Calculated properties

rhombohedral Hf3GeO7 [R3m] / DFT-PBE / volume 11.8 Å^3/atom
monoclinic Be2ScF7 [C2/c] / PBE0 / volume 16.7 Å^3/atom
monoclinic LaAsTe [P2_1/m] / r2SCAN+rVV10 / volume 29.1 Å^3/atom [expt.: LaAsTe (Pnma): volume 28.05 Å³/atom (153 K, diffraction)]
monoclinic NaCrGe2S6 [C2/c] / DFT-PBE / volume 21.0 Å^3/atom
Rb2BeF4 [Pnma] / DFT (r2SCAN) / volume 16.3 Å^3/atom [expt.: volume 16.21 Å³/atom (diffraction)]
cubic neodymium mononitride (NdN) [Fm-3m] / DFT (r2SCAN) / volume 17.2 Å^3/atom [expt.: volume 16.58 Å³/atom (diffraction)]
zircon-type uranium orthosilicate / DFT (r2SCAN) / volume 12.7 Å^3/atom [expt.: volume 12.77 Å³/atom (diffraction)]
orthorhombic TaMoNi6 [Pmm2] / DFT (r2SCAN) / volume 11.8 Å^3/atom
rhombohedral zirconium dichloride (ZrCl2) [R-3] / r2SCAN+D4 / volume 23.9 Å^3/atom [expt.: ZrCl2 (R3m): volume 21.33 Å³/atom (diffraction)]
LuCrFeSi2 [P4/nmm] / DFT (r2SCAN) / volume 15.5 Å^3/atom
magnetite (ferrosoferric oxide) / DFT-PBE / volume 10.5 Å^3/atom [expt.: volume 10.60 Å³/atom (298 K, diffraction)]
Li3CoFe2O6 [C2/m] / r2SCAN+U / volume 9.1 Å^3/atom
monoclinic thallium tetrachloroaurate (TlAuCl4) [C2/c] / r2SCAN+rVV10 / volume 27.1 Å^3/atom [expt.: volume 28.26 Å³/atom (diffraction)]
RuIr2B2 [R3m] / DFT-PBE / volume 11.3 Å^3/atom
tetragonal Ba2CoSbO6 [I4/mmm] / r2SCAN+U / volume 13.4 Å^3/atom
LuVO3 perovskite / DFT-PBE / volume 11.1 Å^3/atom